Simulation summary

At the r2SCAN+rVV10 level, tetragonal Mg₃MnTe₄ (space group I4̄2m) shows a cell volume per atom of 32.8 Å3/atom.
According to DFT (r2SCAN), tetragonal Ti₄CO (space group I4̄m2) has a cell volume per atom of 12.9 Å3/atom.
According to DFT (r2SCAN), As2TeSe2 (space group C2/m) has a cell volume per atom of 27.6 Å3/atom.
According to vdW-DF-cx, monoclinic Nb₂PtTe₆ (space group C2/m) has a cell volume per atom of 25.6 Å3/atom.
According to r2SCAN+rVV10, hexagonal YPd₃Al₂ (space group P6₃/mmc) has a cell volume per atom of 17.0 Å3/atom.
At the DFT (r2SCAN) level, monoclinic FeCoSn₂ (space group P2/m) shows a cell volume per atom of 17.7 Å3/atom.
At the DFT (r2SCAN) level, cubic OsGe (space group P2₁3) shows a cell volume per atom of 14.7 Å3/atom.
At the r2SCAN+rVV10 level, monoclinic K₂Sb₄S₇ (space group C2/c) shows a cell volume per atom of 26.9 Å3/atom. In experiments on it, the volume is 27.20 Å³/atom (diffraction).
According to DFT (r2SCAN), Ba3AlO5 (space group I4/mcm) has a cell volume per atom of 16.9 Å3/atom.
According to DFT (r2SCAN), tetragonal Ba₃U₂N₆ (space group I4/mmm) has a cell volume per atom of 18.9 Å3/atom.
According to r2SCAN+rVV10, HgGa4As4S (space group Cm) has a cell volume per atom of 23.0 Å3/atom.
According to vdW-DF-cx, monoclinic Hf₈Te₇Se₃₂S (space group C2/m) has a cell volume per atom of 25.7 Å3/atom.
According to DFT (r2SCAN), orthorhombic Sc₅Re₂C₇ (space group Cmmm) has a cell volume per atom of 12.2 Å3/atom.
At the hybrid DFT (HSE06) level, double perovskite barium nickel tungstate shows a cell volume per atom of 13.1 Å3/atom. In experiments on it, the volume is 13.11 Å³/atom (diffraction).
According to r2SCANh, cubic PbCd₁₂Zn₃S₁₆ (space group I4̄3m) has a cell volume per atom of 24.6 Å3/atom.
According to DFT (r2SCAN), K3MnCrO8 (space group R3m) has a cell volume per atom of 15.6 Å3/atom.
At the DFT (r2SCAN) level, tetragonal Mn₃₁InN₃₂ (space group I4/mmm) shows a cell volume per atom of 9.3 Å3/atom.
According to HSEsol, tetragonal barium molybdate has a cell volume per atom of 16.2 Å3/atom. In experiments on it, the volume is 16.67 Å³/atom (298 K, diffraction).
According to DFT (r2SCAN), Ca3CoScO6 (space group R-3c) has a cell volume per atom of 11.5 Å3/atom.
At the r2SCAN+rVV10 level, monoclinic tungsten trioxide (space group P2₁/c) shows a cell volume per atom of 12.8 Å3/atom. Measurements on it find a volume of 13.24 Å³/atom (diffraction).
According to hybrid DFT (HSE06), orthorhombic SrPbGeO₄ (space group P2₁2₁2₁) has a cell volume per atom of 15.8 Å3/atom.
At the DFT (r2SCAN) level, ZnBe2Se3 (space group Cc) shows a cell volume per atom of 18.9 Å3/atom.
According to DFT (r2SCAN), trigonal Li₅Cu₂Si₂ (space group P3̄m1) has a cell volume per atom of 13.4 Å3/atom.
According to DFT (r2SCAN), monoclinic Pd₅B₂ (space group C2/c) has a cell volume per atom of 12.4 Å3/atom. When it is measured, the volume is 12.29 Å³/atom (diffraction).